Calculations on WTaNbMo3 in Cmm2 with LDA yield a theoretical density of 13.06 g/cm^3, a mean distance to the closest neighbouring atom of 2.714 Å, a cell parameter a of 3.160 Å, a b-axis length of 4.499 Å, a lattice parameter c of 13.34 Å and a mean distance d_avg of the 14 nearest atoms from the W site of 2.897 Å. Calculations on tetragonal GaBN2 in P-4m2, no. 115 with r2SCAN yield a theoretical density of 5.348 g/cm^3, a mean distance to the closest neighbouring atom of 1.708 Å, a cell parameter a of 2.824 Å, a lattice parameter c of 4.227 Å and a mean distance d_avg of the 4 nearest atoms from the N site of 1.772 Å. With PBEsol, we obtain for CeTe in Fm-3m (-1.5% biaxial strain in the (001) plane) a theoretical density of 7.568 g/cm^3, a mean distance to the closest neighbouring atom of 3.069 Å, a smallest first-neighbour distance of cerium of 3.069 Å, a d_max from Ce to its first coordination shell of 3.118 Å and an out-of-plane strain ε_⊥ for the (001) orientation of 0.044 %. With rev-vdW-DF2, we obtain for WZrSe2Te2 in P3m1 a theoretical density of 7.562 g/cm^3, a mean distance to the closest neighbouring atom of 2.708 Å, a cell parameter a of 3.593 Å, a lattice parameter c of 27.04 Å and a mean distance d_avg of the 6 nearest atoms from the Zr site of 2.739 Å. With PBEsol, we obtain for rhombohedral Sn3Hf3N8 in R-3m, no. 166 a theoretical density of 9.056 g/cm^3, a mean distance to the closest neighbouring atom of 2.094 Å, a cell parameter a of 6.375 Å, a lattice parameter c of 15.69 Å and an average Hf-site bond length (first coordination sphere) of 2.117 Å. With r2SCAN, we obtain for tetragonal WNiCa2O6 in I4/m, no. 87 a theoretical density of 6.035 g/cm^3, a mean distance to the closest neighbouring atom of 2.029 Å, a cell parameter a of 5.419 Å, a lattice parameter c of 7.847 Å and a mean distance d_avg of the 12 nearest atoms from the Ca site of 2.747 Å. Calculations on tetragonal Sn2Hf2PI in P4mm, no. 99 with PBE yield a theoretical density of 9.122 g/cm^3, a mean distance to the closest neighbouring atom of 2.885 Å, a cell parameter a of 4.017 Å, a lattice parameter c of 8.486 Å and a mean distance d_avg of the 8 nearest atoms from the Sn site of 2.954 Å. With PBE, we obtain for cubic GeSe a theoretical density of 5.568 g/cm^3, a mean distance to the closest neighbouring atom of 2.827 Å, a cell parameter a of 5.655 Å and a mean distance d_avg of the 6 nearest atoms from the Ge site of 2.827 Å. As measured, GeSe (Fm-3m) has a = 5.73 Å (high-temperature cubic B1). As measured, GeSe (orthorhombic, Pnma) has a density of 5.6 g/cm³ (298 K). Calculations on olivine LiFeAsO4 in Pnma with PBEsol (remark: not the ground state) yield a theoretical density of 4.354 g/cm^3, a mean distance to the closest neighbouring atom of 1.818 Å, a cell parameter a of 10.48 Å, a b-axis length of 6.015 Å, a lattice parameter c of 4.880 Å and a mean distance d_avg of the 4 nearest atoms from the As site of 1.731 Å. With PBE, we obtain for Mg2PCl in P-4m2 a theoretical density of 1.694 g/cm^3, a mean distance to the closest neighbouring atom of 2.562 Å, a cell parameter a of 4.000 Å, a lattice parameter c of 7.046 Å and a mean distance d_avg of the 4 nearest atoms from the Mg site of 2.678 Å. Calculations on Al3P3As8 in P-6 with PBEsol yield a theoretical density of 3.690 g/cm^3, a mean distance to the closest neighbouring atom of 2.361 Å, a cell parameter a of 10.53 Å, a lattice parameter c of 3.622 Å and a mean distance d_avg of the 5 nearest atoms from the P site of 2.636 Å. With PBEsol, we obtain for orthorhombic Zn5MgS6 in Pmm2, no. 25 a theoretical density of 3.807 g/cm^3, a mean distance to the closest neighbouring atom of 2.330 Å, a cell parameter a of 3.819 Å, a b-axis length of 11.49 Å, a lattice parameter c of 5.403 Å and a mean distance d_avg of the 4 nearest atoms from the S site of 2.342 Å. Calculations on PrPd2Sb2 in I4/mmm with PBE yield a theoretical density of 8.543 g/cm^3, a mean distance to the closest neighbouring atom of 2.833 Å, a cell parameter a of 4.521 Å, a lattice parameter c of 11.36 Å and a mean distance d_avg of the 4 nearest atoms from the Pd site of 2.666 Å. With PBEsol, we obtain for trigonal GaIn2SbAs2 in P3m1, no. 156 a theoretical density of 5.546 g/cm^3, a mean distance to the closest neighbouring atom of 2.615 Å, a cell parameter a of 4.309 Å, a lattice parameter c of 10.63 Å and a mean distance d_avg of the 4 nearest atoms from the Sb site of 2.714 Å. Calculations on orthorhombic Cr3LiO8 in Pnnm, no. 58 (AFM, alternating (001) planes) with r2SCAN yield a theoretical density of 3.476 g/cm^3 and a mean distance to the closest neighbouring atom of 1.690 Å. With PBEsol, we obtain for rutile NiF2 in P42/mnm a theoretical density of 4.929 g/cm^3, a mean distance to the closest neighbouring atom of 1.981 Å, a cell parameter a of 4.629 Å, a lattice parameter c of 3.041 Å and a mean distance d_avg of the 6 nearest atoms from the Ni site of 1.991 Å. In the lab, it shows a density of 4.7 g/cm³ (tetragonal) and a = 4.65, c = 3.083 Å (rutile). Calculations on cubic HfO2 in Fm-3m, no. 225 with PBE yield a theoretical density of 10.67 g/cm^3, a mean distance to the closest neighbouring atom of 2.199 Å, a cell parameter a of 5.079 Å and a mean distance d_avg of the 8 nearest atoms from the Hf site of 2.199 Å. When it is measured, the density is 10.3 g/cm³ (fluorite, high-temperature phase) and a = 5.1 Å (CaF2 type (C1)). With PBEsol, we obtain for Ba3ZrNb2O9 in P4/mmm a theoretical density of 6.647 g/cm^3, a mean distance to the closest neighbouring atom of 2.213 Å, a cell parameter a of 4.107 Å, a lattice parameter c of 12.34 Å and a mean distance d_avg of the 6 nearest atoms from the Nb site of 2.045 Å. Calculations on thortveitite-type Y2Si2O7 with PBEsol yield a theoretical density of 4.034 g/cm^3, a mean distance to the closest neighbouring atom of 1.744 Å, a cell parameter a of 6.855 Å, a b-axis length of 8.965 Å, a lattice parameter c of 4.736 Å and an interaxial angle β in the conventional cell of 101.8 °. In experiments on it, the density is 4.05 g/cm³ (keiviite, monoclinic, thortveitite group) and a = 6.875, b = 8.97, c = 4.721 Å (powder diffraction, on the paper's own axes). With PBE+D3(BJ), we obtain for rhombohedral BiSb3S6 in R3m, no. 160 a theoretical density of 5.292 g/cm^3, a mean distance to the closest neighbouring atom of 2.720 Å, a cell parameter a of 3.912 Å, a lattice parameter c of 54.45 Å and an average S-site bond length (first coordination sphere) of 2.787 Å. Calculations on hexagonal InTe in P63/mmc, no. 194 with PBE+D3(BJ) yield a theoretical density of 5.681 g/cm^3, a mean distance to the closest neighbouring atom of 2.825 Å, a cell parameter a of 4.314 Å, a lattice parameter c of 17.59 Å and a mean distance d_avg of the 3 nearest atoms from the Te site of 2.860 Å. Experiment gives InTe (tetragonal, I4/mcm) a density of 6.29 g/cm³. Calculations on tetragonal ordered Ga0.6Al0.4P in I-4m2, no. 119 with PBE yield a theoretical density of 3.326 g/cm^3, a mean distance to the closest neighbouring atom of 2.383 Å, a cell parameter a of 3.897 Å, a lattice parameter c of 27.49 Å and a mean distance d_avg of the 4 nearest atoms from the P site of 2.384 Å. Calculations on orthorhombic Fe4TeSO12 in Cmmm, no. 65 with PBEsol yield a theoretical density of 5.660 g/cm^3, a mean distance to the closest neighbouring atom of 1.810 Å, a cell parameter a of 6.190 Å, a b-axis length of 6.392 Å, a lattice parameter c of 8.527 Å and a mean distance d_avg of the 6 nearest atoms from the S site of 1.695 Å. With PBE, we obtain for Ba3ZnP2Te in P4/mmm a theoretical density of 4.315 g/cm^3, a mean distance to the closest neighbouring atom of 2.882 Å, a cell parameter a of 4.786 Å, a lattice parameter c of 11.20 Å and a mean distance d_avg of the 6 nearest atoms from the Te site of 3.380 Å. Calculations on monoclinic ordered Sn0.75Ge0.25O2 in P2/m, no. 10 with PBE+D3(BJ) yield a theoretical density of 5.879 g/cm^3, a mean distance to the closest neighbouring atom of 2.037 Å, a cell parameter a of 7.058 Å, a b-axis length of 3.148 Å, a lattice parameter c of 7.178 Å and an interaxial angle β in the conventional cell of 99.64 °. With PBE, we obtain for monoclinic AuLiS2 in C2/c, no. 15 a theoretical density of 5.479 g/cm^3, a mean distance to the closest neighbouring atom of 2.398 Å, a cell parameter a of 12.29 Å, a b-axis length of 4.355 Å, a lattice parameter c of 6.319 Å and an interaxial angle β in the conventional cell of 106.1 °. With LDA, we obtain for Sb2GaAs3 in I-4m2 a theoretical density of 5.465 g/cm^3, a mean distance to the closest neighbouring atom of 2.584 Å, a cell parameter a of 3.946 Å, a lattice parameter c of 21.00 Å and a mean distance d_avg of the 4 nearest atoms from the Sb site of 2.751 Å. Calculations on CuAu-ordered InGaSb2 in P-4m2 with PBEsol yield a theoretical density of 5.667 g/cm^3, a mean distance to the closest neighbouring atom of 2.702 Å, a cell parameter a of 4.460 Å, a lattice parameter c of 6.307 Å and a shortest interatomic distance involving Ga of 2.672 Å. Calculations on Zr2TiN in P63/mmc with PBEsol yield a theoretical density of 6.203 g/cm^3, a mean distance to the closest neighbouring atom of 2.452 Å, a cell parameter a of 3.173 Å, a lattice parameter c of 15.00 Å and a mean distance d_avg of the 12 nearest atoms from the Ti site of 3.112 Å. Calculations on MoSiC2 in Pm (Pm order with 50% unlike pairs) with PBE yield a theoretical density of 5.243 g/cm^3 and a mean distance to the closest neighbouring atom of 1.936 Å. Calculations on trigonal WHfCN in P3m1, no. 156 with PBEsol yield a theoretical density of 14.97 g/cm^3, a mean distance to the closest neighbouring atom of 2.183 Å, a cell parameter a of 2.994 Å, a lattice parameter c of 5.550 Å and a mean distance d_avg of the 6 nearest atoms from the W site of 2.163 Å. Calculations on tetragonal ordered KCaAs0.5P0.5 in P4mm, no. 99 with PBE yield a theoretical density of 2.224 g/cm^3, a mean distance to the closest neighbouring atom of 3.039 Å, a cell parameter a of 5.084 Å, a lattice parameter c of 7.632 Å and a mean distance d_avg of the 5 nearest atoms from the P site of 2.978 Å.